Simulation summary

Al2PAs [Cm], Cd substituting for Al (site 5 of 6), 16.7% Cd; r²SCAN; lattice constant a 17.62 Å; lattice constant b 3.903 Å; lattice constant c 8.039 Å; mean distance from the doped site to its 4 nearest neighbours 2.597 Å; change in volume per atom 3.246 %
VSnS₄ [P2/m, #10], Al atom occupying a Sn lattice site, 1/4 substitution; PBE+D3(BJ) (remark: not the ground state); lattice constant a 5.428 Å; lattice constant b 3.445 Å; lattice constant c 6.129 Å; mean distance from the doped site to its 6 nearest neighbours 2.401 Å; change in volume per atom -1.957 %
ordered In₀.₅Ga₀.₅P [Cm, #8]; PBEsol; lattice constant a 13.25 Å; lattice constant b 3.988 Å; lattice constant c 11.34 Å; density 4.532 g/cm³; mean distance to the nearest neighbour 2.398 Å; β of the conventional cell 115.3 °
fcc In; PBE; lattice constant a 4.790 Å
ordered InP₀.₅As₀.₅ [P1, #1]; PBEsol; lattice constant a 4.231 Å; lattice constant b 7.320 Å; lattice constant c 11.19 Å
InBNSb [P3m1, #156], Sn atom occupying a Sb lattice site, (0001) biaxial strain ε∥ = -1.2% (ordered-cell indexing), 1 of 9 sublattice sites; PBEsol; lattice constant a 3.555 Å; lattice constant c 6.156 Å; mean distance from the doped site to its 3 nearest neighbours 2.296 Å; change in volume per atom 0.277 %
Ga₃PAs₂ [P3m1, #156]; PBEsol; lattice constant a 3.948 Å; lattice constant c 9.671 Å; density 4.960 g/cm³; mean distance to the nearest neighbour 2.399 Å; mean distance from Ga to its 4 nearest neighbours 2.418 Å
GaAl₂Sb₃ [P3m1, #156], Sn atom occupying an Al lattice site (site 1 of 2), 1/8 substitution; r²SCAN; lattice constant a 4.407 Å; lattice constant c 10.74 Å; mean distance from the doped site to its 4 nearest neighbours 2.852 Å; change in volume per atom 2.634 %
TaW₃S₄Se₄ [P3m1, #156]; PBE+D3(BJ); lattice constant a 3.253 Å; lattice constant c 24.74 Å
K₃TaNb₂O₉ [Cm, #8], N atom occupying an O lattice site (site 6 of 6), N doping level: 5.56%; r²SCAN; lattice constant a 5.680 Å; lattice constant b 5.686 Å; lattice constant c 12.10 Å; mean distance from the doped site to its 2 nearest neighbours 2.057 Å; change in volume per atom 0.840 %
Hg₂ZnSeTe₂ [I-4m2, #119], P atom occupying a Te lattice site, P doping level: 10%; PBE; lattice constant a 4.447 Å; lattice constant c 19.10 Å; mean distance from the doped site to its 4 nearest neighbours 2.426 Å; change in volume per atom -2.622 %
Pb₂ZrTiO₆ [P4mm, #99], In atom occupying a Pb lattice site (site 2 of 2), 1/8 substitution; PBE; lattice constant a 3.976 Å; lattice constant c 9.072 Å; mean distance from the doped site to its 4 nearest neighbours 2.312 Å; change in volume per atom 0.252 %
KS [P-62m, #189], Br atom occupying a S lattice site (site 2 of 2), Br doping level: 8.33%; PBE; lattice constant a 8.496 Å; lattice constant c 6.173 Å; mean distance from the doped site to its nearest neighbour 3.204 Å; change in volume per atom 2.968 %
NiO [R-3m], Fe substituting for Ni, 1 in 14; PBEsol; lattice constant a 2.924 Å; lattice constant c 7.140 Å; mean distance from the doped site to its 6 nearest neighbours 2.077 Å; change in volume per atom 0.748 %
spinel Li₂ZnCl₄; PBEsol; lattice constant a 10.24 Å; density 2.732 g/cm³; mean distance to the nearest neighbour 2.348 Å; mean distance from Zn to its 4 nearest neighbours 2.275 Å; vs experiment: a = 10.346 Å (diffraction)
WMoO6 [P4mm]; PBEsol; lattice constant a 5.304 Å; lattice constant c 3.963 Å
IrCo₂ [P-3m1, #164]; PBEsol (remark: not the ground state); lattice constant a 2.596 Å; lattice constant c 6.135 Å
wurtzite HgS [P6₃mc, #186]; r²SCAN; lattice constant a 4.195 Å; lattice constant c 6.843 Å; density 7.410 g/cm³; mean distance to the nearest neighbour 2.565 Å; mean distance from Hg to its 4 nearest neighbours 2.568 Å; vs experiment: HgS (cinnabar, P3121): density = 8.09 g/cm³
tetragonal SiS2 [I-42d]; PBEsol; lattice constant a 5.491 Å; lattice constant c 8.618 Å; density 2.357 g/cm³; mean distance to the nearest neighbour 2.140 Å; shortest distance between two atoms 2.140 Å; vs experiment: a = 5.42, c = 8.718 Å (diffraction); SiS2 (Ibam): density = 2020 kg/m³ (298 K)
V₂CN [P4/mmm, #123]; r²SCAN; lattice constant a 2.912 Å; lattice constant c 4.140 Å
MgO [P42/mnm]; PBE; lattice constant a 5.568 Å; lattice constant c 3.294 Å; density 2.622 g/cm³; mean distance to the nearest neighbour 1.972 Å; shortest distance between two atoms 1.972 Å; vs experiment: MgO (Fm-3m): density = 3.58 g/cm³ (Irtran 5)
Ba₃ZrTi₂O₉ [Amm2, #38], P atom occupying an O lattice site (next to 2 Ti), P doping level: 11.1%; PBE; lattice constant a 13.09 Å; lattice constant b 5.965 Å; lattice constant c 6.038 Å; mean distance from the doped site to its 2 nearest neighbours 2.573 Å; change in volume per atom 10.93 %
MoSTe [P-3m1, #164], As atom occupying a S lattice site, (0001) biaxial strain ε∥ = -0.8% (ordered-cell indexing), 1 of 8 sublattice sites; PBE+D3(BJ); lattice constant a 3.292 Å; lattice constant c 12.90 Å; mean distance from the doped site to its 3 nearest neighbours 2.523 Å; change in volume per atom -0.651 %
InAl₄P₂As₃ [R3m, #160]; PBEsol; lattice constant a 4.009 Å; lattice constant c 49.29 Å; density 3.700 g/cm³; mean distance to the nearest neighbour 2.435 Å; shortest distance between two atoms 2.373 Å
MgZn₂O₃ [Cm, #8]; PBEsol; lattice constant a 11.76 Å; lattice constant b 3.255 Å; lattice constant c 7.634 Å
InGaAl₂N₄ [Pm, #6]; PBE; lattice constant a 5.641 Å; lattice constant b 3.245 Å; lattice constant c 5.659 Å; density 5.007 g/cm³; mean distance to the nearest neighbour 1.939 Å; β of the conventional cell 109.5 °
α-Co [P6₃/mmc, #194], Pt at a substitutional site, Pt doping level: 2.78%; PBEsol; lattice constant a 2.469 Å; lattice constant c 3.979 Å; mean distance from the doped site to its 12 nearest neighbours 2.505 Å; change in volume per atom 1.627 %
InAlS₃ [R3c, #161]; PBE; lattice constant a 6.366 Å; lattice constant c 17.03 Å
Ba₂TaSnO₆ [P4/mmm, #123]; PBE; lattice constant a 4.196 Å; lattice constant c 8.592 Å
3R-WSe₂ [R3m, #160]; PBE+D3(BJ); lattice constant a 3.285 Å; lattice constant c 19.14 Å; density 9.514 g/cm³; mean distance to the nearest neighbour 2.536 Å; mean distance from Se to its 3 nearest neighbours 2.536 Å; vs experiment: WSe2 (P63/mmc): density = 9.2 g/cm³
CdTe, Ag atom occupying a Cd lattice site, 1/16 substitution; PBEsol; lattice constant a 6.477 Å; mean distance from the doped site to its 4 nearest neighbours 2.731 Å; change in volume per atom -0.930 %
K2PtCl4 [P4/mmm], Sb substituting for Pt, 25% Sb; PBE; lattice constant a 7.293 Å; lattice constant c 4.130 Å; mean distance from the doped site to its 4 nearest neighbours 2.644 Å; change in volume per atom 1.736 %